First-principles data

r2SCAN predicts that AgZnF5 (P21/c) has a V/N of 14 Å^3/atom.
r2SCAN+rVV10 predicts that Rb2 Se2 Te1 (Imm2, No. 44) has a V/N of 33 Å^3/atom.
r2SCAN+rVV10 predicts that C14H14N2O2S (P-1) has a V/N of 9 Å^3/atom.
r2SCAN predicts that Pt1 V3 Zr2 (P6₃/mmc, No. 194) has a V/N of 17 Å^3/atom.
r2SCAN+rVV10 gives C₆H₄CdN₆O₈Pb₂ (C2/c, No. 15) a V/N of 11 Å^3/atom. In experiments on it, the volume is 10.92 Å³/atom (293 K, diffraction).
r2SCAN+rVV10 gives C₁₄H₁₃N₃O (P2₁, No. 4) a V/N of 9 Å^3/atom.
r2SCAN+rVV10 predicts that Cs3CaHg2Cl9 (P-3m1) has a V/N of 30 Å^3/atom.
r2SCAN gives Cu3 Mg3 Rh2 (Pmmm, No. 47) a V/N of 14 Å^3/atom.
r2SCAN+U predicts that Bi1 O6 Ti1 U1 (P-31c, No. 163) has a V/N of 14 Å^3/atom.
r2SCAN predicts that Li5IrO6 (C2/m) has a V/N of 9 Å^3/atom.
r2SCAN+rVV10 predicts that Ba1 Ni1 Sb2 (Cmcm, No. 63) has a V/N of 26 Å^3/atom.
r2SCAN predicts that Au5 La6 Zn1 (Immm, No. 71) has a V/N of 27 Å^3/atom.
r2SCAN gives Ge6 Ir1 Y2 (Cmce, No. 64) a V/N of 20 Å^3/atom.
r2SCAN predicts that Ag1 La5 Si2 (I4/mcm, No. 140) has a V/N of 30 Å^3/atom.
r2SCAN+rVV10 predicts that TlAsH2Cl8 (P-1) has a V/N of 24 Å^3/atom.
r2SCAN predicts that Ba3 In7 Mg2 (R-3m, No. 166) has a V/N of 30 Å^3/atom.
r2SCAN predicts that Ba2 Mn2 N6 Pu1 (R-3m, No. 166) has a V/N of 16 Å^3/atom.
r2SCAN gives Ti5CrRh4 (P4/mmm) a V/N of 15 Å^3/atom.
r2SCAN predicts that Ba3 F2 O5 Tm2 (I4/mmm, No. 139) has a V/N of 17 Å^3/atom.
r2SCAN predicts that Ir1 Nb2 Ta1 (P4₂/mmc, No. 131) has a V/N of 17 Å^3/atom.
r2SCAN+rVV10 predicts that Ba3 Ga1 In1 (Cmcm, No. 63) has a V/N of 42 Å^3/atom.
r2SCAN gives F1 S2 Sn1 Sr1 (P4/nmm, No. 129) a V/N of 21 Å^3/atom.
r2SCAN gives Co1 Mg1 Sb1 (R-3m, No. 166) a V/N of 18 Å^3/atom.
r2SCAN+rVV10 gives Ge1 In1 S4 Y1 (P2₁, No. 4) a V/N of 24 Å^3/atom.